Calculated properties

Within r2SCAN meta-GGA, NaMn2FeO6 (Pmc2_1) is found to have a magnetization M of 0.00 Bohr magnetons per atom.

Measurements on Dy2O3 (Ia-3) find a band gap of 4.9 eV (optical edge). Within HSE06 hybrid DFT, Dy2O3 (dysprosium sesquioxide) (P6_322) (remark: 4f levels left out) is found to have a calculated Eg of 4.32 eV.

Y2Be2O5 (P-1) was studied in the learned potential PET-MAD, at its own relaxed structure and not DFT's, where its MLIP-optimized volume equals 11.20 A^3/atom, its formation energy (MLIP relaxation, no DFT) equals -3.330 eV atom⁻¹ and its distance to the convex hull for the structure optimised solely with a machine-learnt potential equals 159 meV atom⁻¹.

Within r2SCAN meta-GGA, W4CoB3 (I4/mcm) is found to have a ΔEf of -0.32 eV atom⁻¹.

Ba2SnWO6 (Fm-3m) was studied in HSE06 hybrid DFT, where its calculated direct gap Eg^dir equals 1.65 eV.

LaRu2B2 (Fddd) was studied in r2SCAN meta-GGA, where its average volume per atom equals 15.1 A^3/atom.

Within a test of r2SCAN's magnetic order (no splitting calculated), Na4CoO3 (Cc) is found to have an average altermagnetic spin splitting (HSE06) of 0.000 eV.

Within r2SCAN+rVV10, NiTcO3 (R32) is found to have a ΔEf of -1.49 eV atom⁻¹.

Cs2Mn3F8 (P-3m1) was studied in r2SCAN+U, where its calculated direct gap Eg^dir equals 4.23 eV.

Within r2SCAN meta-GGA, V2CoB2 (Immm) is found to have a density of 6.59 g/cc, an energy relative to competing phases of 95 meV atom⁻¹, a cohesive energy of 5.93 eV atom⁻¹ and an electronic DOS g(EF) of 0.67 per eV per atom.

PbBiCuFe2Se6 (Cm) was studied in r2SCAN meta-GGA, where its magnetization M equals 0.00 Bohr magnetons per atom.

Bi6Mg3Te2Br8 (P-1) was studied in r2SCAN meta-GGA, where its magnetization M equals 0.00 Bohr magnetons per atom.